First-principles data

Within DFT (r2SCAN), the (010) surface of Na₃In₂CoO₆ (C2/m, #12) (14.1 Å thick) is found to have an ionization energy of 4.1 eV.

ordered NiP₀.₅As₀.₅ (P-6m2, #187) was studied in DFT (PBEsol), where its volume equals 13 Å³ per atom.

Within DFT (PBEsol), a neutral interstitial H atom in zinc aluminate spinel (Fd-3m, #227) (28-atom simulation cell) is found to have a net spin moment of the cell of 1 μB.

N-site C (next to 3 Al and 3 In) in ordered Sc₀.₂₅In₀.₂₅Al₀.₅N (R3m, #160) (1 out of 16) was studied in DFT (LDA) (remark: doubtful: the moment doesn't fit the electron count, so bands are partly filled on this k-mesh), where its net spin moment of the cell equals 0.705 μB and its largest spin moment on one atom equals 0.295 μB.

Within DFT (PBE), Si-site Ge in CaF2-type cobalt disilicide (1 out of 16) is found to have a density of states within about 0.4 eV of the Fermi level of 0.351 states/eV per atom.

The (100) surface of ordered In₀.₆Ga₀.₄As (Imm2, #44) (4.2 Å thick) was studied in WC, where its electron affinity equals 3.5 eV.

Within BLYP, the (110) surface of InN (F-43m) (14.1 Å film) is found to have a surface energy of 1.1 J/m².

A neutral C-on-Ge antisite in GeC (P-6m2) (36-atom cell) was studied in DFT (PBE), where its calculated widest gap near the Fermi level equals 0.440 eV and its calculated gap between filled and empty levels equals 0.440 eV.

Within DFT (PBEsol), the (110) surface of MnRh (Pm-3m, #221) (12.7 Å thick) is found to have a density of states within about 0.2 eV of the Fermi level of 0.962 states/eV per atom, a spin polarisation near the Fermi level of 46.10 % and a largest spin moment on one atom of 3.640 μB.

Within CHGNet 0.3.0 (machine-learned potential), ZnGeFe₄O₈ (F-43m, #216) is found to have a volume of 11 Å³ per atom.

Within DFT (r2SCAN), CsPbBr₂Cl (P4/mmm, #123) is found to have a calculated band gap of 2.1 eV. In the lab, CsPbBr2Cl (alloy, Pnma) shows a band gap of 2.59 eV.

Within DFT (PBE), N-site O in KCNS (Pbcm, #57) (1 out of 8) is found to have a net spin moment of the cell of 1 μB and a largest spin moment on one atom of 0.270 μB.

A neutral vacancy on the Si sublattice (site 2 of 6) in Ge₄Si₃ (R3m, #160) (42-atom supercell, Ge-rich conditions) was studied in SevenNet-0 (machine-learned potential), where its formation energy equals 1.5 eV.

Within DFT (PBE), Se-site Te in ordered CuAl₀.₅Ga₀.₅Se₂ (I-4, #82) (1 out of 16) is found to have a calculated widest gap near the Fermi level of 0.379 eV and a calculated gap between filled and empty levels of 0.379 eV. In experiments on undoped CuAl0.5Ga0.5Se2 (alloy), the band gap is 2.21 eV (single crystal, 10 K, from A exciton series, wavelength-modulated reflectivity).

Within WC, the (110) surface of rock-salt ZrN (Fm-3m) (4.8 Å film) (remark: doubtful: it includes the strain energy of another functional's geometry) is found to have a surface energy of 3.0 J/m².

Within SevenNet-l3i5 (machine-learned potential), Te3Se (Im-3m) is found to have a shear modulus (Hill average) of 8.69 GPa, a Young's modulus (Hill average) of 24.82 GPa and an energy of mixing from Te and Se in the Pm-3m structure of -11.96 meV/atom.

CaMg₇Si₄ (P-43m, #215) was studied in DFT (PBE), where its electron effective mass equals 0.22 electron masses.

Within DFT (r2SCAN), a neutral vacancy on the Ga sublattice (site 4 of 5) in Ga₅AlAs₄Sb₂ (P1, #1) (24-atom cell, μi = μi(pure element)) (remark: doubtful) is found to have a formation energy of 3.3 eV.

Within DFT (PBEsol), the (001) surface of paratellurite (tellurium dioxide) (7.4 Å thick) is found to have a calculated band gap of 3.4 eV. Measurements on bulk TeO2 (α, P41212) find an optical gap of 3.75 eV.

A neutral vacancy on the Se sublattice (site 1 of 5) in TeSe₅ (P1, #1) (30-atom supercell, Se-rich conditions) was studied in DFT (PBEsol), where its formation energy equals 0.9 eV.

The (11-20) surface of ordered Hg₀.₅Cd₀.₅S₀.₅Te₀.₅ (R3m, #160) (4.4 Å thick) was studied in DFT (PBEsol), where its electron affinity equals 3.7 eV.

trigonal selenium (P3₂21, #154) was studied in PBE+D3(BJ), where its hole mass (harmonic mean over directions) equals 0.224 m_e. Experiment gives it a hole mass of 1.4 m_e (trigonal, density-of-states).

Within DFT (PBEsol), Ge-site P (site 3 of 3) in ordered Sn₀.₅Si₂Ge₁.₅C (Cm, #8) (1 out of 9) is found to have a substitution energy of -0.3 eV.

Within r2SCAN+D3(BJ), a sheet of In2GaSe3 (P1) (1 layer) is found to have an electron affinity of 4.0 eV.

Within DFT (PBEsol), the (001) surface of FePtSi₂ (P2₁, #4) (9.3 Å thick) (remark: doubtful) is found to have a work function of 5.0 eV.

The (110) surface of L21 MnAu₂Al (8.9 Å thick) was studied in DFT (PBE), where its density of states within about 0.2 eV of the Fermi level equals 0.435 states/eV per atom, its spin polarisation near the Fermi level equals -23.45 % and its largest spin moment on one atom equals 4.276 μB.

Within DFT (LDA), ordered Ga₀.₅Al₀.₅Sb (P-4m2, #115) is found to have a bulk modulus of 56 GPa.

geikielite (magnesium titanate) was studied in DFT (PBEsol), where its static dielectric constant equals 19. In experiments on it, the static permittivity is 16.5 (ceramic, at microwave frequency, slow cooled).

Au₃AgCu₂Sn₂ (Pm, #6) was studied in PET-OMAD-S (machine-learned potential), where its shear modulus (Hill average) equals 19.96 GPa, its Young's modulus (Hill average) equals 56.22 GPa, its highest zone-centre vibration of the computed cell equals 171.2 cm⁻¹, its Poisson's ratio (Hill average) equals 0.408, its longitudinal speed of sound in a polycrystal equals 3.160 km/s and its transverse speed of sound in a polycrystal equals 1.244 km/s.

Within DFT (PBEsol), the (110) surface of ordered PbS₀.₅Se₀.₅ (P4/mmm, #123) (6.0 Å thick) is found to have a surface energy of 0.2 J/m².

Within DFT (PBE), the (010) surface of HfNbN₂ (C2/m, #12) (6.1 Å thick) is found to have a work function of 3.9 eV.

Within DFT (r2SCAN), cesium tin iodide (R-3m, #166) is found to have a calculated band gap of 0.5 eV.